{"compound": "InS4Sc2", "space_group": "Fd-3m, No. 227", "method": "r²SCANh", "calculated electronic band gap [eV]": 0.00}
{"compound": "Bi10Se3", "space_group": "R-3m, No. 166", "method": "HSE06 with spin-orbit coupling", "calculated electronic band gap [eV]": 0.00}
{"compound": "AgGaMgTe3", "space_group": "I-42d, No. 122", "method": "DFT-HSE06", "calculated electronic band gap [eV]": 1.72}
{"compound": "ZrGeTe4", "space_group": "Cmc21", "method": "DFT-HSE06", "calculated electronic band gap [eV]": 0.75, "lab value": "band gap = 0.5 eV (photoresponse onset)"}
{"compound": "PbPtS", "space_group": "P213, No. 198", "method": "DFT-HSE06", "calculated electronic band gap [eV]": 0.40}
{"compound": "GaSe2Tl", "space_group": "I4/mcm, No. 140", "method": "an optimally tuned hybrid with spin-orbit coupling", "calculated electronic band gap [eV]": 0.90, "lab value": "GaSe2Tl (C2/c): band gap = 1.93 eV (indirect)"}
{"compound": "Cd12CrHg11O24", "space_group": "Cm, No. 8", "method": "DFT-HSE06", "calculated electronic band gap [eV]": 1.21}
{"compound": "ordered Pb4ZnHf0.25Ti0.75Nb2O12", "space_group": "Cm, No. 8", "method": "DFT-HSE06", "calculated electronic band gap [eV]": 2.79}
{"compound": "GdInZn", "space_group": "P63/mmc, No. 194", "method": "DFT-r2SCAN", "calculated electronic band gap [eV]": 0.00}
{"compound": "LaMg2Pd", "space_group": "Cmcm, No. 63", "method": "DFT-r2SCAN", "calculated electronic band gap [eV]": 0.00}
{"compound": "(C6H13N2)(H2AsO4)·H2O", "space_group": "P-1", "method": "r²SCAN+rVV10", "calculated electronic band gap [eV]": 4.45}
{"compound": "Se4SnSrZn", "space_group": "Ama2, No. 40", "method": "DFT-r2SCAN", "calculated electronic band gap [eV]": 2.14, "lab value": "Se4SnSrZn (orthorhombic): band gap = 2.14 eV"}